[r2SCAN+rVV10] Na(100)/FePd(001) junction: work of separation = 1.44 J/m², shortest distance across = 2.85 Å, contact potential = -1.98 eV
[r2SCAN] Hf3GeO8 in I-42m, (110) surface: surface energy = 1.6 J/m2
[r2SCAN+rVV10] TiSi(110)/WC(10-10) junction: work of separation = 3.57 J/m², shortest distance across = 1.85 Å, contact potential = -1.36 eV
[r2SCAN+rVV10 with HSE06 band edges] film of InSb(110) on ZnSnP2(110): valence offset (film less substrate) = 0.418 eV, conduction offset (film less substrate) = -1.21 eV
[r2SCAN] Hf2C in P42/mnm, #136: bulk modulus = 186 GPa
[r2SCAN+rVV10] HfN(100)/rhombohedral BaTiO3(11-20) junction: shortest distance across = 1.98 Å, interface dipole = -1.36 eV
[r2SCAN] wurtzite silicon carbide: volume = 10 Å³/atom; vs lab value: volume = 10.34 Å³/atom (diffraction)
[r2SCAN+rVV10] Fm-3m Co2FeGa(110) on Pm-3m ZrRh3(110): work of separation = 4.29 J/m², shortest distance across = 2.48 Å, contact potential = 0.266 eV
[r2SCAN+rVV10] Sb2Te(0001)/Ni(111) junction: work of separation = 1.82 J/m², shortest distance across = 2.56 Å, contact potential = -0.839 eV
[r2SCAN+rVV10 with HSE06 band edges] film of cubic LaAlO3(110) on Ca3PN(110): valence offset (film less substrate) = -3.85 eV, conduction offset (film less substrate) = -0.603 eV
[HSE06+SOC] interface of In0.1875Al0.375Ga0.4375As with GaAs0.5625Sb0.4375, (001) orientation, at the in-plane lattice constant of GaAs: electron barrier from the first layer into the second = -0.00660 eV, hole barrier from the first layer into the second = -0.728 eV, computed first layer's gap = 1.60 eV, computed second layer's gap = 0.866 eV
[r2SCAN+rVV10] HfIr3(100)/Sr3Sn2O7(100) junction: shortest distance across = 2.09 Å, interface dipole = 3.53 eV
[r2SCAN+rVV10 with HSE06 band edges] SrRuO3(010)/SiS2(110) Schottky contact, lattice match 3 (remark: this method failed a lab check: a barrier's change between two metals on one substrate): electron barrier = 0.524 eV, hole barrier = 3.35 eV
[r2SCAN+rVV10] Ni3Se2(01-12)/Cu2ZnSiS4(010) junction: shortest distance across = 2.40 Å, interface dipole = -0.138 eV
[HSE06+SOC] interface of Ge with GaP, (110) orientation, at the in-plane lattice constant of In0.25Ga0.75P (remark: this method failed a lab check: barrier for electrons): electron barrier from the first layer into the second = 0.413 eV; vs lab value: the interface of Ge with GaP: conduction band offset = 0.77 eV (GaP's edge is the higher, (110) face, amorphous Ge on GaP(110), photoemission)
[r2SCAN+rVV10 with HSE06 band edges] film of SrTiO3(100) on SnF3(100): valence offset (film less substrate) = 0.337 eV, conduction offset (film less substrate) = -0.298 eV